With PBE0@PBE, we obtain for a (11-20)-oriented wurtzite cadmium telluride surface (film thickness 13.8 Å) a calculated smallest direct gap of 2.668 eV. Experimentally, CdTe (wurtzite, P63mc) has a band gap of 1.53 eV (nanostructure, micro-photoluminescence).
Calculations on a (110)-oriented cubic cadmium selenide surface [F-43m] (film thickness 10.8 Å) with GLLB-SC yield a calculated smallest direct gap of 2.396 eV. As measured, bulk CdSe (zincblende, F-43m) has a band gap of 1.7 eV (300 K).
With HSE06@PBE, we obtain for a 2D sheet of orthorhombic AgNO2 (silver nitrite) [Imm2] (2L) a calculated smallest direct gap of 3.288 eV.
Calculations on a slab cut parallel to the (110) plane of GaSb (gallium antimonide) (t ≈ 11 Å, outermost Sb atoms replaced with As) with PBE0@PBE yield a calculated smallest direct gap of 1.523 eV.
With LDA, we obtain for a (0001)-oriented beta-silicon nitride surface [P6_3/m] (film thickness 7.3 Å) a calculated smallest direct gap of 1.921 eV. Experimentally, bulk Si3N4 (Fd-3m) has a band gap of 5.05 eV.
Calculations on trigonal ordered GaSe0.5S0.5 [P-3m1] with PBE+D3(BJ) yield a calculated smallest direct gap of 1.202 eV.
Calculations on a (010)-oriented monoclinic Ga4PAsSb2 surface [Cm] (film thickness 4.1 Å) with HSE06@PBE yield a calculated smallest direct gap of 2.121 eV.
With HSE06@PBE, we obtain for a (110)-oriented diamond cubic silicon surface (9.6 Å thick hydrogen-passivated film) a calculated smallest direct gap of 1.681 eV. Experiment gives bulk Si (Fd-3m) a smallest direct gap of 3.4 eV (300 K).
With LDA+SOC, we obtain for a 2D sheet of orthorhombic ordered WS1.5Te0.5 [Pmc2_1] (2L) a calculated smallest direct gap of 0.480 eV.
With GLLB-SC, we obtain for α-germanium monosulfide a calculated smallest direct gap of 1.959 eV. When GeS (Pnma) is measured, the smallest direct gap is 1.6 eV (single crystal, room-temperature absorption).
With PBEsol, we obtain for a (11-20)-oriented rhombohedral AlBiO3 surface (film thickness 8.0 Å) a calculated smallest direct gap of 2.302 eV.
Calculations on monoclinic SnGeS3 [P2_1/c] with HSE06 yield a calculated smallest direct gap of 2.403 eV. As measured, it has a band gap of 2.23 eV.
Calculations on a 2D sheet of trigonal ordered GaTe0.5Se0.5 [P-3m1] (4L) with HSE06@PBE yield a calculated smallest direct gap of 1.335 eV. Experimentally, GaTe0.5Se0.5 (alloy, monoclinic, C2/m) has a band gap of 1.8 eV (nanostructure, photoluminescence).
With PBE0@PBE, we obtain for rhombohedral GaInSSe [R3m] a calculated smallest direct gap of 1.673 eV.
With PBE, we obtain for a (010)-oriented monoclinic lead tin sulfide Pb3Sn2S5 surface [C2/m] (film thickness 4.2 Å) a calculated smallest direct gap of 1.709 eV.
With HSE06@PBE, we obtain for a (010)-oriented orthorhombic ordered Ge0.5Si0.5O2 surface [Cmmm] (film thickness 6.1 Å) a calculated smallest direct gap of 4.402 eV.